Relaxed structures from a DFT study of Bi on Be's site in BeO (P63mc)

They can include metastable forms and reference structures, such as a clean host or a free molecule. Learned potentials proposed many of the starting structures, and made any amorphous part.

A periodic cell (Be111BiO112, charge -5), relaxed in r2SCAN with forces of up to 0.13 eV/Å left:
224
Lattice="-1.3454 11.6517 -4.3705 -9.4179 6.991 4.3705 9.4179 -2.3303 8.741" pbc="T T T"
O -1.343 8.525 -2.705
O -2.715 10.823 -2.677
O 0.033 10.809 -2.677
O -4.091 13.205 -2.684
Be -1.342 10.098 -2.174
Be -2.698 12.423 -2.189
O 0.003 3.951 -0.887
O -1.456 5.616 -0.491
O -2.724 7.819 -0.516
O 0.005 7.804 -0.514
O -4.066 10.076 -0.523
O -1.344 10.102 -0.508
O 1.375 10.074 -0.514
O -5.415 12.414 -0.522
O -6.699 14.7 -0.517
O -2.823 12.349 -0.411
Bi 0.016 1.54 -0.033
Be -1.297 3.8 -0.01
Be -0.002 6.208 -0.01
Be -2.741 6.272 0.03
Be 1.369 8.544 0.011
Be -4.064 8.555 0.026
Be -1.35 8.556 0.009
Be -5.383 10.873 -0.001
Be -2.717 10.856 0.032
Be 0.029 10.862 0.029
Be -6.729 13.177 0.025
Be -4.062 13.19 0.029
Be -8.046 15.454 0.036
Be -5.376 15.523 0.004
O -6.69 8.602 1.564
O -8.006 10.895 1.554
O -5.35 10.896 1.645
O -4.049 3.891 1.662
O -1.371 3.934 1.691
O 1.376 3.934 1.688
O -5.395 6.216 1.669
O -2.723 6.246 1.683
O 0.005 6.23 1.664
O 2.734 6.244 1.685
O -1.339 8.548 1.664
O 1.36 8.548 1.667
O -4.034 8.56 1.662
O 4.055 8.564 1.666
O -2.683 10.857 1.685
O 0.002 10.853 1.687
O 2.682 10.887 1.656
O -9.419 13.193 1.671
O -6.714 13.202 1.669
O -4.049 13.221 1.681
O -1.344 13.203 1.661
O -8.058 15.487 1.692
O -5.379 15.539 1.657
Be 1.344 0.775 2.115
Be -2.687 3.104 2.189
Be 0 3.124 2.199
Be 2.689 3.102 2.191
Be -4.055 5.445 2.206
Be 4.06 5.438 2.197
Be -1.36 5.459 2.18
Be 1.367 5.458 2.181
Be -2.706 7.787 2.2
Be 0.01 7.771 2.18
Be 2.723 7.789 2.203
Be -6.722 10.104 2.153
Be -4.035 10.098 2.2
Be -1.342 10.1 2.198
Be 1.355 10.109 2.2
Be -5.378 12.432 2.207
Be -2.672 12.443 2.157
Be -0.015 12.441 2.156
Be -9.416 14.741 2.211
Be -6.713 14.742 2.212
Be -4.039 14.763 2.195
Be -8.058 17.066 2.193
Be -5.443 7.765 2.279
Be 4.086 10.111 2.259
Be -8.091 12.391 2.262
O 0 1.557 2.483
O -7.297 7.325 3.484
O 5.988 9.673 3.486
O 4.081 0.771 3.848
O 5.384 3.101 3.843
O -4.005 5.414 3.845
O 4.02 5.377 3.844
O -1.35 5.477 3.84
O 1.365 5.477 3.84
O -2.621 7.792 3.842
O 0.019 7.783 3.832
O 2.68 7.77 3.839
O -4.001 10.122 3.85
O -1.345 10.11 3.849
O 1.292 10.11 3.846
O -6.66 10.151 3.794
O -2.678 12.438 3.838
O -0.002 12.435 3.838
O -4.033 14.766 3.833
O -2.685 3.103 3.852
O 2.689 3.093 3.855
O 0.006 3.267 3.948
O -6.63 5.235 3.88
O 5.295 7.576 3.866
O -5.145 7.765 3.869
O 3.834 10.124 3.872
O -5.343 12.449 3.857
O -7.957 12.605 3.882
O -6.676 14.803 3.859
O 1.472 0.701 3.968
Be 0.008 1.542 4.091
Be 4.07 8.561 4.348
Be -8.104 10.836 4.347
Be 4.05 -0.777 4.384
Be 2.716 1.529 4.397
Be 5.396 1.549 4.373
Be -1.347 3.915 4.387
Be 1.355 3.916 4.39
Be 4.024 3.856 4.379
Be 5.368 6.142 4.394
Be -5.395 6.223 4.354
Be -2.691 6.233 4.358
Be 0.007 6.224 4.356
Be 2.709 6.223 4.36
Be -8.099 6.273 4.354
Be -6.869 8.565 4.369
Be -3.964 8.566 4.391
Be -1.315 8.558 4.365
Be 1.36 8.56 4.361
Be 6.788 8.621 4.356
Be -5.365 10.882 4.368
Be -2.685 10.897 4.369
Be -0.015 10.893 4.371
Be 2.623 10.901 4.397
Be -4.013 13.218 4.385
Be -1.34 13.216 4.354
Be -6.667 13.259 4.404
Be -5.351 15.565 4.393
O -2.666 15.48 5.928
O 5.359 1.572 6.017
O -1.365 3.897 6.028
O 1.371 3.894 6.03
O 4.035 3.879 6.029
O 6.718 3.883 6.031
O -5.372 6.21 6.031
O -2.694 6.229 6.004
O 0.006 6.222 5.998
O 2.704 6.221 6.005
O 5.374 6.176 6.044
O 4.042 8.548 6.016
O -3.994 8.564 6.041
O -1.329 8.559 6.005
O 1.356 8.556 6.002
O -5.367 10.878 6.028
O -2.685 10.874 6.022
O -0.007 10.876 6.022
O 2.654 10.886 6.045
O -4.02 13.196 6.025
O -1.342 13.173 6.007
O 1.338 13.197 6.032
O 2.705 1.566 6.053
O -6.66 8.549 6.063
Be 6.728 0.784 6.524
Be 0.002 3.087 6.508
Be -4.04 5.442 6.548
Be -1.355 5.439 6.528
Be 1.362 5.438 6.533
Be -2.678 7.778 6.543
Be 0.013 7.783 6.523
Be 2.709 7.777 6.53
Be -1.342 14.758 6.522
Be 4.034 0.78 6.574
Be 2.697 3.106 6.571
Be 5.384 3.11 6.572
Be 8.095 3.067 6.639
Be 4.037 5.426 6.565
Be 6.727 5.427 6.576
Be 5.377 7.748 6.556
Be -5.358 7.769 6.553
Be -4.031 10.102 6.563
Be -1.344 10.109 6.556
Be 1.336 10.108 6.563
Be 4.018 10.102 6.558
Be -2.686 12.43 6.563
Be 0.004 12.433 6.568
Be 2.68 12.435 6.575
Be -4.003 14.803 6.631
O -1.362 5.437 8.136
O 1.36 5.439 8.143
O 0.005 7.798 8.13
O 4.003 0.802 8.225
O 6.665 0.816 8.167
O 0.003 3.105 8.158
O 2.688 3.113 8.206
O 5.344 3.132 8.224
O -4.026 5.445 8.192
O 4.028 5.431 8.2
O -2.683 7.778 8.163
O 2.697 7.773 8.156
O -1.346 10.097 8.191
O 1.335 10.099 8.198
O -2.687 12.381 8.215
O 0.002 12.379 8.222
O -1.339 14.667 8.164
Be -0.002 6.225 8.63
Be 6.786 -0.783 8.721
Be 5.371 1.565 8.743
Be -1.329 3.882 8.707
Be 1.333 3.885 8.714
Be -2.688 6.231 8.712
Be 2.69 6.227 8.719
Be -1.349 8.545 8.713
Be 1.36 8.544 8.708
Be -1.343 13.182 8.743
Be 2.677 1.573 8.762
Be 4.011 3.894 8.77
Be -2.683 10.856 8.764
Be -0.005 10.851 8.766
O -0.016 6.241 10.158
O 1.319 3.831 10.303
O -2.735 6.271 10.3
O -1.407 8.565 10.299
Be -1.351 5.431 10.901
Be 1.34 5.441 10.93
Be 0.007 7.792 10.888
Be 2.661 3.158 11.013

A periodic cell (Be111BiO112, charge -4, atomic moments summing to 0.8 μB), relaxed in r2SCAN with forces of up to 0.17 eV/Å left:
224
Lattice="-1.3454 11.6517 -4.3705 -9.4179 6.991 4.3705 9.4179 -2.3303 8.741" pbc="T T T"
O -1.344 8.532 -2.71
O -2.718 10.827 -2.663
O 0.036 10.822 -2.661
O -4.093 13.207 -2.665
Be -1.342 10.102 -2.17
Be -2.73 12.406 -2.112
O 0.003 3.867 -0.909
O -1.435 5.589 -0.496
O -2.715 7.813 -0.519
O 0.004 7.8 -0.516
O -4.066 10.074 -0.519
O -1.344 10.104 -0.501
O 1.38 10.072 -0.508
O -5.421 12.419 -0.518
O -6.706 14.718 -0.522
O -2.829 12.35 -0.404
Be -1.299 3.808 -0.012
Be 0 6.214 -0.002
Be -2.727 6.263 0.025
Be -4.058 8.55 0.019
Be 1.367 8.541 0.012
Be -1.348 8.555 0.009
Be -2.72 10.848 0.04
Be 0.033 10.846 0.041
Be -5.383 10.877 -0.002
Be -6.736 13.189 0.021
Be -4.075 13.196 0.038
Be -8.052 15.483 0.026
Be -5.38 15.531 0.003
Bi -0.004 1.553 0.139
O -6.674 8.601 1.543
O -8 10.899 1.543
O -5.35 10.897 1.644
O -1.343 13.202 1.638
O -4.047 3.894 1.66
O -1.372 3.946 1.71
O 1.375 3.944 1.708
O -5.393 6.22 1.665
O -2.719 6.249 1.68
O 0.005 6.237 1.671
O 2.728 6.247 1.682
O -1.34 8.547 1.665
O 1.36 8.548 1.668
O -4.033 8.556 1.662
O 4.054 8.564 1.665
O -2.684 10.857 1.688
O 0.003 10.853 1.689
O 2.685 10.884 1.66
O -9.419 13.197 1.666
O -6.719 13.206 1.666
O -4.051 13.223 1.683
O -8.06 15.497 1.683
O -5.384 15.54 1.654
Be -6.713 10.11 2.146
Be -2.687 3.11 2.197
Be 2.687 3.104 2.196
Be -4.05 5.447 2.201
Be 4.051 5.44 2.196
Be -1.36 5.469 2.191
Be 1.367 5.467 2.192
Be -2.702 7.786 2.201
Be 0.009 7.775 2.187
Be 2.719 7.788 2.205
Be -4.035 10.099 2.201
Be -1.343 10.096 2.202
Be 1.356 10.104 2.204
Be 4.074 10.114 2.246
Be -5.381 12.435 2.206
Be -2.677 12.441 2.158
Be -0.011 12.438 2.158
Be -9.417 14.748 2.206
Be -6.718 14.746 2.208
Be -4.046 14.767 2.194
Be -8.057 17.064 2.197
Be 1.389 0.75 2.259
Be 0.001 3.157 2.254
Be -5.416 7.773 2.25
Be -8.084 12.403 2.252
O 0.004 1.554 2.491
O -7.422 7.393 3.457
O 6.082 9.727 3.46
O 5.385 3.107 3.839
O -4.012 5.426 3.846
O 4.022 5.393 3.844
O -2.642 7.793 3.847
O 0.012 7.786 3.84
O 2.681 7.774 3.845
O -6.669 10.139 3.785
O -4.012 10.12 3.848
O -1.347 10.11 3.85
O 1.304 10.109 3.848
O -2.683 12.437 3.832
O -0.002 12.434 3.832
O -4.038 14.764 3.828
O 4.082 0.77 3.853
O -2.687 3.108 3.863
O 2.691 3.097 3.863
O -6.649 5.286 3.872
O -1.351 5.486 3.854
O 1.363 5.48 3.853
O 5.308 7.617 3.863
O -5.209 7.773 3.868
O 3.874 10.12 3.868
O -5.352 12.446 3.853
O -7.978 12.579 3.879
O -6.684 14.797 3.857
O 1.485 0.695 3.967
O 0.002 3.269 3.964
Be 0.001 1.551 4.145
Be 4.054 -0.779 4.386
Be 2.731 1.536 4.409
Be 5.395 1.556 4.369
Be -1.355 3.928 4.399
Be 1.36 3.924 4.4
Be 4.029 3.866 4.376
Be -5.389 6.22 4.362
Be -2.693 6.236 4.366
Be 0.007 6.23 4.365
Be 2.706 6.227 4.366
Be 5.371 6.165 4.387
Be -8.11 6.284 4.352
Be -6.837 8.556 4.357
Be -3.99 8.564 4.387
Be -1.325 8.559 4.37
Be 1.355 8.559 4.367
Be 4.06 8.561 4.357
Be 6.786 8.627 4.354
Be -8.111 10.814 4.353
Be -5.377 10.883 4.367
Be -2.69 10.894 4.369
Be -0.012 10.891 4.37
Be 2.644 10.895 4.392
Be -6.683 13.25 4.4
Be -4.021 13.216 4.38
Be -1.342 13.208 4.352
Be -5.356 15.56 4.39
O -2.667 15.47 5.91
O 5.36 1.576 6.013
O -1.366 3.904 6.041
O 1.37 3.9 6.04
O 4.037 3.882 6.024
O 6.721 3.887 6.028
O -5.37 6.21 6.034
O -2.69 6.228 6.014
O 0.005 6.224 6.011
O 2.702 6.22 6.013
O 5.375 6.183 6.038
O 4.036 8.548 6.022
O -4.003 8.563 6.035
O -1.33 8.555 6.013
O 1.349 8.554 6.011
O -5.372 10.879 6.027
O -2.689 10.877 6.02
O -0.007 10.877 6.018
O 2.657 10.886 6.04
O -4.026 13.199 6.024
O -1.343 13.173 6.002
O 1.34 13.199 6.027
O 2.706 1.564 6.053
O -6.668 8.542 6.078
Be 6.721 0.791 6.519
Be 0.001 3.09 6.504
Be -4.039 5.44 6.548
Be -1.347 5.448 6.547
Be 1.356 5.445 6.546
Be -2.683 7.781 6.539
Be 0.01 7.776 6.541
Be 2.706 7.778 6.53
Be -1.342 14.747 6.512
Be 4.038 0.78 6.574
Be 2.702 3.108 6.565
Be 5.385 3.115 6.568
Be 8.087 3.082 6.622
Be 4.041 5.427 6.558
Be 6.728 5.434 6.571
Be 5.374 7.748 6.559
Be -5.356 7.769 6.559
Be -4.035 10.105 6.559
Be -1.346 10.11 6.551
Be 1.336 10.111 6.558
Be 4.014 10.105 6.561
Be -2.689 12.431 6.56
Be 0.003 12.431 6.564
Be 2.684 12.434 6.569
Be -4.009 14.789 6.614
O 0.002 3.094 8.147
O 4.012 0.798 8.22
O 6.672 0.818 8.158
O 2.696 3.108 8.196
O 5.353 3.131 8.219
O -4.026 5.441 8.189
O -1.345 5.445 8.172
O 1.351 5.442 8.171
O 4.033 5.428 8.193
O -2.688 7.783 8.158
O 0.004 7.779 8.166
O 2.699 7.777 8.154
O -1.347 10.105 8.185
O 1.332 10.104 8.193
O -2.687 12.396 8.21
O 0.002 12.394 8.217
O -1.341 14.69 8.153
Be 6.808 -0.772 8.721
Be 5.377 1.565 8.74
Be -1.332 3.868 8.692
Be 1.337 3.866 8.692
Be -2.697 6.237 8.699
Be 0.004 6.221 8.709
Be 2.705 6.233 8.699
Be -1.358 8.555 8.7
Be 1.367 8.553 8.698
Be -1.343 13.197 8.737
Be 2.682 1.566 8.753
Be 4.019 3.891 8.762
Be -2.685 10.867 8.757
Be -0.006 10.861 8.76
O 1.327 3.817 10.28
O 0.003 6.22 10.308
O -2.739 6.274 10.285
O -1.41 8.57 10.285
Be -1.413 5.401 10.83
Be 1.418 5.399 10.828
Be 0.004 7.855 10.833
Be 2.67 3.134 10.987

A periodic cell (Be111BiO112, charge -3), relaxed in r2SCAN:
224
Lattice="-1.3454 11.6517 -4.3705 -9.4179 6.991 4.3705 9.4179 -2.3303 8.741" pbc="T T T"
O -1.344 8.529 -2.722
O 0.122 10.704 -2.693
O -4.165 13.19 -2.734
O -2.752 10.814 -2.644
Be -1.337 10.108 -2.185
Be -2.903 12.39 -2.018
O -0.006 3.725 -0.85
O -1.412 5.574 -0.529
O -2.708 7.804 -0.531
O 0.013 7.801 -0.534
O -4.089 10.042 -0.513
O -1.347 10.095 -0.519
O 1.379 10.09 -0.518
O -5.436 12.418 -0.528
O -6.703 14.733 -0.536
O -2.886 12.264 -0.35
Be -1.324 3.944 -0.048
Be 0.015 6.233 -0.008
Be -2.716 6.264 0.007
Be -4.06 8.531 0.009
Be -1.338 8.554 -0.004
Be 1.367 8.552 0.007
Be -5.39 10.871 0.003
Be 0 10.884 -0.018
Be -6.741 13.193 0.012
Be -8.042 15.499 0.004
Be -9.376 17.832 -0.017
Be -2.735 10.796 0.061
Be -4.088 13.183 0.058
Bi 0.11 1.5 0.52
O -1.385 4.022 1.638
O -6.68 8.573 1.582
O -8.01 10.895 1.564
O -0.003 10.882 1.641
O 2.684 10.888 1.647
O -1.354 13.212 1.633
O -5.369 15.53 1.648
O -4.038 3.89 1.65
O 1.374 3.983 1.732
O -5.385 6.214 1.652
O -2.718 6.267 1.66
O 0.011 6.26 1.661
O 2.73 6.263 1.673
O -4.034 8.55 1.658
O -1.336 8.555 1.655
O 1.36 8.562 1.658
O 4.059 8.569 1.659
O -2.69 10.836 1.704
O -5.361 10.886 1.652
O -9.416 13.197 1.654
O -6.716 13.197 1.66
O -4.059 13.22 1.694
O -8.029 15.472 1.658
Be 1.585 0.642 2.122
Be -2.677 12.437 2.147
Be -0.028 12.45 2.143
Be -2.643 3.089 2.182
Be 2.689 3.104 2.188
Be -4.033 5.438 2.184
Be 4.051 5.448 2.192
Be -1.365 5.512 2.176
Be 1.38 5.5 2.205
Be -5.376 7.77 2.197
Be -2.692 7.795 2.191
Be 0.013 7.79 2.184
Be 2.72 7.8 2.198
Be -6.72 10.106 2.165
Be -4.041 10.097 2.207
Be -1.339 10.103 2.191
Be 1.344 10.119 2.178
Be 4.052 10.119 2.208
Be -8.074 12.409 2.233
Be -5.383 12.428 2.208
Be -6.701 14.731 2.198
Be -9.409 14.752 2.187
Be -4.037 14.763 2.201
Be -7.998 17.009 2.202
Be -0.065 3.325 2.357
O -0.572 1.894 2.564
O 6.201 9.809 3.518
O -7.667 7.535 3.583
O 1.387 0.757 3.786
O 4.071 0.769 3.848
O 5.39 3.108 3.829
O -6.66 5.346 3.833
O -4.005 5.428 3.833
O 4.031 5.414 3.842
O -1.351 5.501 3.844
O -5.27 7.76 3.836
O -2.658 7.794 3.838
O 0.01 7.795 3.837
O 2.688 7.79 3.842
O -6.696 10.112 3.808
O -1.344 10.11 3.841
O 1.306 10.115 3.829
O 3.899 10.117 3.839
O -2.685 12.435 3.83
O -0.002 12.436 3.82
O -6.688 14.791 3.849
O -4.034 14.763 3.835
O -2.669 3.102 3.858
O 2.702 3.113 3.852
O 1.383 5.519 3.863
O 5.331 7.662 3.859
O -4.029 10.109 3.851
O -5.363 12.44 3.853
O -7.998 12.545 3.867
Be -0.074 1.6 4.05
O 0.053 3.369 4.025
Be 5.357 10.848 4.32
Be -1.343 13.21 4.348
Be 4.055 -0.776 4.378
Be 2.687 1.554 4.353
Be 5.392 1.559 4.37
Be -4.014 3.872 4.364
Be -1.346 3.95 4.426
Be 4.041 3.874 4.367
Be 1.403 3.971 4.431
Be -5.355 6.201 4.361
Be -2.682 6.239 4.367
Be 0.014 6.24 4.372
Be 2.716 6.248 4.375
Be 5.376 6.185 4.379
Be -6.68 8.532 4.357
Be -3.998 8.556 4.375
Be -1.325 8.562 4.368
Be 1.351 8.566 4.364
Be 4.05 8.557 4.359
Be 6.743 8.617 4.381
Be -8.124 10.835 4.388
Be -5.388 10.884 4.374
Be -2.692 10.892 4.362
Be -0.013 10.894 4.36
Be 2.643 10.893 4.37
Be -6.696 13.242 4.394
Be -4.023 13.212 4.376
Be -5.356 15.555 4.384
O -2.665 15.484 5.931
O 2.686 1.558 6.009
O 5.365 1.573 6.012
O 4.042 3.877 6.019
O 6.721 3.891 6.014
O -5.329 6.191 6.021
O -2.672 6.226 6.018
O 0.012 6.225 6.024
O 2.703 6.224 6.027
O 5.368 6.179 6.03
O -6.516 8.532 6.05
O 4.018 8.539 6.022
O -3.963 8.555 6.019
O -1.319 8.558 6.014
O 1.344 8.555 6.015
O -5.368 10.89 6.024
O -2.686 10.884 6.014
O -0.011 10.884 6.011
O 2.638 10.883 6.02
O -4.023 13.206 6.022
O -1.338 13.189 6.004
O 1.347 13.196 6.013
O -1.365 3.912 6.061
O 1.391 3.917 6.07
Be 4.03 0.786 6.548
Be 6.727 0.79 6.524
Be 0.01 3.096 6.503
Be -4.009 5.425 6.547
Be -2.656 7.78 6.541
Be 2.695 7.775 6.543
Be -4.029 10.106 6.549
Be -1.345 10.115 6.545
Be 3.971 10.097 6.546
Be -1.34 14.756 6.526
Be 2.704 3.104 6.557
Be 5.387 3.113 6.557
Be 8.076 3.106 6.577
Be 4.037 5.421 6.555
Be 6.728 5.439 6.557
Be -1.333 5.452 6.567
Be 1.358 5.454 6.572
Be 5.354 7.727 6.571
Be -5.273 7.752 6.57
Be 0.013 7.775 6.553
Be 1.323 10.111 6.551
Be -2.685 12.437 6.553
Be 0.002 12.433 6.554
Be 2.697 12.429 6.553
Be -4.007 14.78 6.596
O 4.022 0.795 8.2
O 6.713 0.8 8.168
O 0.009 3.1 8.163
O 2.7 3.099 8.197
O 5.371 3.121 8.209
O -4.021 5.44 8.188
O 1.345 5.449 8.21
O 4.028 5.415 8.197
O -1.335 5.452 8.202
O -2.687 7.784 8.164
O 0.003 7.775 8.192
O 2.69 7.769 8.174
O -1.346 10.111 8.182
O 1.329 10.107 8.19
O -2.684 12.413 8.203
O 0.009 12.416 8.207
O -1.332 14.73 8.172
Be 2.686 1.556 8.734
Be 5.392 1.555 8.736
Be -1.329 3.87 8.705
Be 1.343 3.868 8.704
Be 4.028 3.876 8.745
Be -2.695 6.239 8.706
Be 2.703 6.225 8.717
Be -1.358 8.56 8.705
Be 1.362 8.555 8.712
Be -2.686 10.877 8.742
Be -0.004 10.872 8.748
Be -1.344 13.21 8.735
Be 0.002 6.226 8.763
O 1.35 3.837 10.315
O -2.737 6.27 10.297
O -1.403 8.577 10.296
O 0.002 6.225 10.406
Be -1.418 5.408 10.85
Be 1.404 5.408 10.844
Be 2.691 3.099 10.931
Be -0.004 7.862 10.854

A periodic cell (Be51BiO52, charge -3), relaxed in r2SCAN with forces of up to 0.52 eV/Å left:
104
Lattice="6.7271 6.991 0 -2.6908 9.3213 0 4.0363 2.3303 8.741" pbc="T T T"
Be 1.516 4.133 0.062
Be 5.255 11.056 0.066
O -1.346 8.529 1.636
O 1.34 8.529 1.637
O 2.67 10.872 1.647
O 4.047 3.879 1.66
O 0.005 6.197 1.671
O 2.732 6.247 1.657
O 5.387 6.235 1.651
O 4.032 8.555 1.678
O -0.006 10.847 1.655
O 4.009 13.236 1.651
O 1.43 3.938 1.755
O 5.294 10.944 1.774
Be 2.689 3.079 2.18
Be 4.047 5.441 2.176
Be 1.366 5.467 2.207
Be -0.003 7.743 2.152
Be 2.699 7.785 2.174
Be -1.337 10.076 2.241
Be 1.335 10.081 2.15
Be 4.027 10.094 2.206
Be 2.699 12.417 2.162
Be 5.371 12.462 2.214
Be 4.031 14.781 2.172
Be 5.351 7.774 2.273
Be 6.714 10.138 2.267
O 6.721 8.523 2.369
O 2.671 3.05 3.803
O 4.025 5.392 3.819
O 1.358 5.464 3.843
O -0.002 7.736 3.818
O 2.671 7.766 3.829
O 1.369 10.068 3.792
O 2.722 12.384 3.782
O 4.027 14.761 3.82
O 5.26 7.691 3.93
O 4.048 10.064 3.855
O 6.719 10.227 3.917
O 5.37 12.456 3.86
O 5.494 16.986 3.897
Be 6.738 8.532 4.127
Be 4.034 3.797 4.272
Be 1.328 8.524 4.348
Be 2.703 10.82 4.34
Be 1.351 3.907 4.375
Be 2.687 6.219 4.359
Be 5.363 6.187 4.393
Be 4.009 8.513 4.427
Be 0.027 10.817 4.362
Be 5.37 10.894 4.41
Be 4.033 13.211 4.356
Be 6.727 13.201 4.379
Be 5.393 15.498 4.393
O 4.048 3.705 5.817
O 2.697 10.761 5.941
O 2.691 6.213 5.97
O 5.385 6.182 6
O 1.303 8.518 5.968
O 6.772 8.557 5.951
O 5.361 10.868 6.046
O 8.082 10.899 5.986
O 4.043 13.197 5.972
O 6.714 13.196 6.009
O 5.361 15.494 6.019
O 6.741 17.788 5.959
O 4.032 8.504 6.055
Be 4.03 5.289 6.391
Be 2.662 3.028 6.472
Be 8.07 7.749 6.522
Be 5.457 7.773 6.544
Be 1.341 10.062 6.526
Be 6.752 10.094 6.542
Be 2.736 12.316 6.479
Be 2.651 7.753 6.574
Be 4.04 10.039 6.599
Be 5.365 12.419 6.582
Be 8.095 12.437 6.572
Be 3.998 14.734 6.577
Be 6.702 14.741 6.554
O 9.171 9.824 8.002
O 3.001 12.064 7.981
O 2.413 7.918 8.134
O 5.709 7.942 8.121
O 6.783 5.472 8.2
O 8.12 7.702 8.201
O 4.093 9.928 8.222
O 6.765 10.192 8.196
O 5.378 12.432 8.21
O 7.955 12.53 8.18
O 6.662 14.769 8.201
O 8.049 17.102 8.179
Bi 4.033 4.48 8.54
O 4.069 6.655 8.575
Be 4.072 8.284 8.688
Be 9.414 8.508 8.702
Be 6.884 8.666 8.708
Be 2.757 10.747 8.691
Be 5.383 10.841 8.703
Be 8.207 10.954 8.709
Be 3.907 13.172 8.708
Be 6.66 13.217 8.724
Be 5.377 15.529 8.731
Be 7.957 15.603 8.725

A periodic cell (Be51BiO52, charge +3), relaxed in HSE06 with forces of up to 0.33 eV/Å left:
104
Lattice="6.7271 6.991 0 -2.6908 9.3213 0 4.0363 2.3303 8.741" pbc="T T T"
Be 1.458 4.022 0.037
Be 5.297 6.05 0.037
Be 0.014 6.211 0.004
Be 2.686 6.232 0.006
Be -1.282 8.376 0.035
Be 1.331 8.533 0.004
Be 3.858 8.576 0.035
Be 0.182 10.883 0.037
Be 2.718 10.888 0.006
Be 5.28 11.031 0.035
Be 1.342 13.173 0.01
Be 4.01 13.224 0.007
O 0 6.215 1.647
O -1.347 8.547 1.647
O 1.342 8.544 1.647
O 4.037 8.545 1.646
O 5.388 10.882 1.646
O 1.343 3.882 1.653
O 4.028 3.873 1.666
O 2.692 6.217 1.654
O 5.368 6.217 1.654
O 0 10.867 1.654
O 2.704 10.875 1.651
O 4.029 13.215 1.652
O 6.723 8.544 1.85
Be 2.691 3.102 2.2
Be 4.011 5.427 2.193
Be 1.344 5.466 2.196
Be 0.019 7.753 2.202
Be 2.667 7.765 2.2
Be 1.374 10.082 2.195
Be 4.035 10.104 2.206
Be 2.698 12.423 2.182
Be 5.381 12.458 2.198
Be 4.034 14.752 2.202
Be 5.271 7.712 2.289
Be -1.243 10.03 2.288
Be 6.722 10.222 2.287
O 1.342 5.443 3.825
O -0.001 7.766 3.834
O 2.688 7.773 3.83
O 1.346 10.092 3.824
O 4.04 10.095 3.831
O 5.383 12.43 3.828
O 4.041 14.762 3.827
O 2.693 3.107 3.86
O 4.035 5.427 3.858
O 5.369 7.761 3.864
O 8.083 7.756 3.864
O 6.723 10.115 3.862
O 2.686 12.43 3.855
Be 4.038 3.879 4.231
Be 2.667 6.234 4.344
Be 2.691 10.847 4.342
Be 4.059 13.215 4.342
Be 1.331 3.911 4.364
Be 5.405 6.212 4.363
Be 1.339 8.541 4.367
Be 4.021 8.549 4.385
Be 6.727 8.548 4.39
Be 0.013 10.849 4.364
Be 5.364 10.887 4.384
Be 6.726 13.21 4.367
Be 5.388 15.515 4.387
O 2.674 6.24 5.989
O 5.405 6.228 5.999
O 4.035 8.537 6.022
O 9.408 8.518 6
O 1.334 8.554 6.018
O 6.732 8.552 6.021
O 2.692 10.846 5.989
O 5.369 10.88 6.021
O 8.048 10.891 5.998
O 4.065 13.208 5.99
O 6.739 13.208 6.018
O 5.378 15.519 6.027
O 4.034 3.883 6.256
Be 2.576 3.043 6.393
Be 4.035 5.566 6.388
Be 2.802 12.362 6.381
Be 8.05 7.735 6.543
Be 2.673 7.802 6.539
Be 5.393 7.793 6.542
Be 1.34 10.088 6.529
Be 4.048 10.075 6.539
Be 6.696 10.101 6.541
Be 5.418 12.427 6.539
Be 8.069 12.444 6.53
Be 4.047 14.752 6.532
Be 6.729 14.757 6.55
O 4.038 5.77 8.132
O 9.128 9.932 8.134
O 2.979 12.258 8.13
O 6.696 5.401 8.215
O 8.03 7.706 8.208
O 2.658 7.834 8.203
O 5.407 7.807 8.201
O 4.058 10.057 8.197
O 6.679 10.1 8.199
O 5.453 12.423 8.205
O 8.118 12.42 8.21
O 6.726 14.759 8.214
O 8.058 17.135 8.211
Bi 4.039 3.889 8.6
